Calculated properties

PET-OMat-S (machine-learned potential) gives La2V2B3 [C2/m] a lowest optical phonon at the zone centre (negative if imaginary) of 92.08 cm⁻¹.

PET-OMAD-S (machine-learned potential) predicts that triclinic Mg10N4SeS3 [P1] has a volume of 15.1 Å³/atom.

DFT (r2SCAN) predicts that cubic Ba2CaMnO6 [Fm-3m] has a lattice constant a of 8.250 Å, a density of 5.509 g/cm³ and a mean distance to the nearest neighbour of 2.112 Å.

GW (G0W0 from HSE06) gives Mg4SSe2Te [Fmm2] a median energy of the optical transitions of 7.601 eV.

DFT (r2SCAN) gives CsRbO2 [C2/c] (on the lattice of CsKO2) a mean distance to the nearest neighbour of 2.129 Å and a mean distance from the Rb site to its 4 nearest neighbours of 2.726 Å.

DFT (r2SCAN) gives Y3FeIn5 [P-62m] (remark: not the ground state; doubtful: the run may have ended in a false, metastable or unconverged electronic or spin state) a lowest optical phonon at the zone centre (negative if imaginary) of -257.0 cm⁻¹.

PET-OMAD-S (machine-learned potential) gives tetragonal BaPdGa6 [P4/mmm] a volume of 19.8 Å³/atom.

hybrid DFT (HSE06) gives Ni8B3C [P422] (+1.2% biaxial strain in the (110) plane) a volume of 8.6 Å³/atom.

DFT (r2SCAN) gives monoclinic Hf6Si2BC [C2/m] a density of states within about 0.2 eV of the Fermi level of 0.475 states/eV per atom.

DFT (PBEsol) gives TaSb [P213] a volume of 19.5 Å³/atom.

rev-vdW-DF2 gives monoclinic CaSnCl4 [C2/m] a volume of 28.6 Å³/atom.

hybrid DFT (HSE06) gives orthorhombic ordered Ti3Te0.5S0.5 [Amm2] (Amm2-type order, 0% pairs of dissimilar atoms) a calculated band gap of 0.00 eV.

MACE-MPA-0+D3(BJ) (machine-learned potential) gives 51R-SiC [R3m] a volume of 10.4 Å³/atom. When SiC (R3m) is measured, the volume is 10.34 Å³/atom (51-layer polytype, diffraction).

DFT-LDA gives hexagonal Mn3CdGe2 [P6/mmm] (remark: without LO-TO splitting) a top optical phonon of 341 cm-1.

DFT (PBEsol) gives monoclinic BaCaMn4Sb4 [Pm] a density of 6.553 g/cm³, a mean distance to the nearest neighbour of 2.666 Å, a lattice constant a of 7.211 Å, a lattice constant b of 4.118 Å, a lattice constant c of 7.547 Å and a β of the conventional cell of 91.28 °.

TASK gives tetragonal AgAlSe2 [P-4m2] ((001) plane strained biaxially by +3%) an onset of strong absorption (10 per μm) of 3.931 eV, a reflectance at 589 nm of 16.53 %, a refractive index at 589 nm of 2.370, an extinction coefficient at 589 nm of 0.007, a refractive index at 193 nm of 2.426 and an extinction coefficient at 193 nm of 1.365. Measurements on unstrained AgAlSe2 (chalcopyrite, I-42d) find a refractive index of 2.47.